In experiments on CaCr2O4 (Pnma), the ordered moment is 2.88 μB (for Cr, 1.5 K, neutron powder diffraction). Within r²SCAN, beta-CaCr2O4 is found to have a maximum local magnetic moment of 2.39 μB, a saturation magnetisation μ_0M_s of 0.00 T and a magnetic energy difference ΔE = E_other − EFM (lowest-energy other order) of -25 meV per magnetic atom.
Within r²SCAN, Cu4NiS4 in No. 121 is found to have a maximum local magnetic moment of 0.83 μB, a saturation magnetisation μ_0M_s of 0.00 T, a magnitude of the spin polarization at the Fermi level of 0.00 % and a magnetic energy difference ΔE = E_other − EFM (lowest-energy other order) of -19 meV per magnetic atom.
Li4Pd3 in I4/mmm was studied in DFT-LDA, where its ρ equals 6.61 g/cc, its formation energy ΔEcp relative to the most competing phases equals 32 meV atom⁻¹ and its D(EF) equals 0.24 per eV per atom.
Within r2SCAN+U, FeIrO4 in No. 13 (temperature: 300) is found to have a r2SCAN+U BTE 4ph share of heat-carrying phonon scattering at T = 300 K of 2.9 % and a phonon mean free path at 50% cumulative lattice thermal conductivity at 300 K (BTE, r2SCAN+U) of 59.0 nm.
Within r²SCAN, TaNb2Au in No. 131 is found to have a width of the energy window where the principal components of Re ε differ in sign of 0.00 eV, a C*ab of 0.5, a CIE L* of 84, a redness (a*) of 0.00, a CIELAB yellow-blue coordinate b* of 1 and a minimum plasma energy over polarizations of 3.64 eV.
In2Ga3As3S3 in No. 25 was studied in r2SCAN+rVV10, where its maximum acousto-optic figure of merit M2 for longitudinal waves equals 24.58 10⁻¹⁵ s³/kg, its highest value of the Brillouin figure n⁷p²/(ρv) equals 321 10⁻⁹ m² s/kg, its pressure derivative of the average refractive index (dn/dP) equals -1.35 10⁻³ per GPa and its maximum stress-optic coefficient equals 36.39 per TPa.
Zn2GeS4 in No. 121 was studied in r2SCAN+rVV10, Reuss's bound at 300 K, where its Reuss bulk modulus KR at 300 K (r2SCAN) equals 47.8 GPa.
Hf2V2C3 in No. 12 was studied in r²SCAN, where its ρ × λ equals 18.5 10⁻¹⁶ Ω m², its ρλ along the best axis equals 14.5 10⁻¹⁶ Ω m², its resistivity–mean free path product along the least favorable axis equals 32.0 10⁻¹⁶ Ω m² and its majority-minus-minority spin polarisation of the current equals 0.00 %.
Within r2SCAN, quasi-harmonic to first order, Ba3Hf2O7 in No. 139 is found to have a c-axis CTE at 300 K (r2SCAN) of 10.6 ppm/K.
Er4GeS2 in No. 63 was studied in r²SCAN, where its bulk elastic modulus equals 89 GPa.
Within a fit to the RPA's screening (on r2SCAN's bands), Hg2SnS4 in No. 121 is found to have a screening wave vector of 1.22 Å⁻¹.
Sc5Se6 in C2/m was studied in r²SCAN, where its r2SCAN plasma frequency equals 3.91 eV, its line resistivity at 8 nm linewidth and 300 K (square cross-section, r2SCAN) equals 50.3 uOhm cm, its r2SCAN electron-phonon resistivity at 77 K in the Ziman approximation equals 4.97 uOhm cm, its electron transport lifetime τtr at 300 K (Drude model, r2SCAN) equals 9.0 fs, its phonon-limited temperature coefficient of resistivity α (r2SCAN, 300 K) equals 0.368 % per K and its ratio of the largest to the smallest principal resistivity calculated with r2SCAN equals 1.44.